## Sc5SbTe4 (I4/m)
r2SCAN+rVV10 results
cell volume per atom: 25.2 Å3/atom

## calcium manganese oxide Ca4MnO5 (C2/m), temperature: 300
HSE06 hybrid DFT results
remark: without scattering by spins
largest principal value of the lattice thermal conductivity tensor at 300 K (HSE06, phonon BTE): 5.62 W m⁻¹ K⁻¹
Tr(κL)/3 of the isotope-pure crystal at 300 K from the phonon Boltzmann equation with HSE06: 4.59 W m⁻¹ K⁻¹
HSE06 lattice thermal conductivity in the a direction at 300 K from the phonon BTE: 4.30 W m⁻¹ K⁻¹
lattice contribution to the thermal conductivity along b at 300 K (Boltzmann transport, HSE06 hybrid functional): 5.62 W m⁻¹ K⁻¹
c-axis κl at T = 300 K obtained by solving the BTE at the HSE06 level: 4.03 W m⁻¹ K⁻¹

## Mn2AlB2 MAB phase
DFT (PBEsol) results
shear modulus: 168 GPa
modulus of elasticity in tension: 409 GPa
experiment: shear modulus = 102 GPa (with 9 to 12 vol% of impurity phases, at 300 K, by resonant ultrasound spectroscopy, on a polycrystal), Young's modulus = 243 GPa (with 9 to 12 vol% of impurity phases, at 300 K, by resonant ultrasound spectroscopy, on a polycrystal)

## Ti-Pt-Ga compound TiPtGa (P63/mmc)
r2SCAN, with independent particles results
optical constant k of the film at 193 nm: 2.11
n (film, λ = 193 nm): 1.52

## silver mercury oxide Ag2HgO2 (P43212)
HSE06 hybrid DFT results
high-frequency dielectric constant: 5.54
lowest zone-center optical phonon frequency: 30 cm⁻¹
frequency of the highest optical mode at the Γ point (LO–TO splitting included): 665 cm⁻¹

## Ti3GeN (Cmcm), (130) surface
r2SCAN meta-GGA results
work function Φ: 4.03 eV

## La4Cu3MoO12 (P21/m)
Boltzmann equation in r2SCAN+U results
remark: without scattering by spins
ratio of κph along the most conductive direction to that along the least conductive (300 K, Boltzmann equation, r²SCAN+U): 1.54
lowest directional κL at 300 K (r2SCAN+U, phonon BTE): 1.46 W m⁻¹ K⁻¹
average lattice thermal conductivity at 300 K (r2SCAN+U): 1.79 W m⁻¹ K⁻¹

## monoclinic wolframite ScNbO4
r2SCANh results
net magnetic moment μ: 0.00 Bohr magnetons per atom

## Ti-Mo-Pd compound Ti2MoPd (P4/mmm)
r2SCAN meta-GGA results
cell volume per atom: 15.6 Å3/atom

## In4GeSb2Te (I-42m)
r2SCAN+rVV10 results
calculated energy band gap: 0.13 eV

## Y-Co-Cu compound YCoCu (Imma)
r2SCAN meta-GGA results
incompressibility: 99 GPa

## Au2GeTe2Se (Imm2)
r2SCAN+rVV10 results
incompressibility: 59 GPa

## In2TeO6 (P321)
r2SCAN meta-GGA results
high-frequency dielectric constant ε∞ (r2SCAN): 4.01

## cesium zinc phosphide Cs4ZnP2 (R-3m)
r2SCAN+U results
E_form: -0.52 eV per atom

## strontium lanthanum silicide SrLaSi4 (I-4m2)
linear response in r2SCAN results
λep: 0.42

## Ti-W compound Ti3W13 (Amm2), (011) face
r2SCAN meta-GGA results
surface energy γ: 3.58 J m-2

## strontium calcium oxide SrCa5O6 (C2/m), (10-1) face
r2SCAN meta-GGA results
surface energy γ: 0.74 J m-2

## YMoO3 (Pnma)
r2SCAN meta-GGA results
E_form: -2.81 eV per atom

## K2Zn6O7 (P42/mnm)
r2SCAN meta-GGA results
calculated energy band gap: 1.40 eV

## Mg5CdO6 (C2/m)
phonons at Γ and the response to a field (r2SCAN) results
total (electronic + ionic) dielectric constant passed to AMSET: 12.6
effective polar optical phonon energy: 77 meV

## Mg2GeS4 (I-4)
TASK results
calculated smallest vertical gap minus fundamental gap at the TASK level: 0.06 eV

## Li4Sr3Si2N6 (C2/m)
r2SCAN meta-GGA results
E_form: -1.07 eV per atom

## calcium rhodium carbide Ca4Rh3C5 (C2/m)
r2SCAN meta-GGA results
calculated energy band gap: 0.00 eV

## Ca2FeSbO6 (P21/m)
r2SCAN meta-GGA results
remark: without scattering by spins
lattice contribution to the thermal conductivity along a at 300 K (Boltzmann transport, r2SCAN functional): 4.43 W m⁻¹ K⁻¹
component of the lattice thermal conductivity tensor along b at 300 K (DFT-r2SCAN, BTE): 5.71 W m⁻¹ K⁻¹
phonon thermal conductivity along the c axis at 300 K from r2SCAN Boltzmann transport calculations: 4.25 W m⁻¹ K⁻¹
average lattice thermal conductivity κL at 300 K without isotope scattering (Boltzmann transport equation, r2SCAN): 4.81 W m⁻¹ K⁻¹
κL along the highest-κ direction at 300 K (r2SCAN, BTE): 5.71 W m⁻¹ K⁻¹